Simulation summary

## KF (Fm-3m)
r2SCAN results
longitudinal sound velocity: 4.82 km/s
transverse speed of sound: 2.66 km/s
θD: 325 K
expt.: longitudinal speed of sound = 4.641 km/s (298 K), transverse speed of sound = 2.59 km/s (at 298 K), Debye temperature = 332.8 K (NaCl structure, 0 K, from elastic constants, low-temperature limit)

## spinel CdCr₂Se₄ (Fd-3m)
optB88-vdW results
longitudinal sound velocity: 4.27 km/s
transverse speed of sound: 2.09 km/s
θD: 245 K
expt.: Debye temperature = 237 K (polycrystal, calorimetric, low-temperature heat capacity)

## cubic GaSb
PBEsol results
longitudinal sound velocity: 4.09 km/s
transverse speed of sound: 2.37 km/s
θD: 255 K
expt.: longitudinal speed of sound = 4.3 km/s, transverse speed of sound = 2.52 km/s, Debye temperature = 266 K (referred to 0 K)

## rock-salt RbI
vdW-DF-cx results
longitudinal sound velocity: 2.21 km/s
transverse speed of sound: 1.21 km/s
θD: 101 K
expt.: longitudinal speed of sound = 2.245 km/s (298 K), transverse speed of sound = 1.179 km/s (NaCl structure, polycrystal, derived from elastic constants and density, VRH average), Debye temperature = 115 K (NaCl type)

## fluorite-type SrF₂
PBE results
longitudinal sound velocity: 5.08 km/s
transverse speed of sound: 2.77 km/s
θD: 358 K
expt.: longitudinal speed of sound = 5.228 km/s (260 K, Hill average of single-crystal elastic constants), transverse speed of sound = 2.852 km/s (260 K, Hill average of single-crystal elastic constants), Debye temperature = 380 K (from elastic constants, ultrasonic elastic constants at low temperature)

## wurtzite InN
vdW-DF3-opt2 results
longitudinal sound velocity: 5.41 km/s
transverse speed of sound: 2.78 km/s
θD: 370 K
expt.: Debye temperature = 660 K (calorimetric, fit over narrow temperature range, heat capacity Debye fit)

## orthorhombic ZnSb (Pbca)
revPBE results
longitudinal sound velocity: 3.62 km/s
transverse speed of sound: 2.11 km/s
θD: 235 K
expt.: longitudinal speed of sound = 4.088 km/s (polycrystal, 295 K, ultrasonic pulse-echo), transverse speed of sound = 2.25 km/s (at room temperature, from ultrasonic elastic constants), Debye temperature = 225 K (orthorhombic, 80 K)

## Ti₃SiC₂ (P6₃/mmc)
BEEF-vdW results
longitudinal sound velocity: 9.12 km/s
transverse speed of sound: 5.60 km/s
θD: 803 K
expt.: longitudinal speed of sound = 9100 m/s (312 MAX phase), transverse speed of sound = 5570 m/s (312 MAX phase), Debye temperature = 813 K (polycrystal, from elastic constants, resonant ultrasound spectroscopy)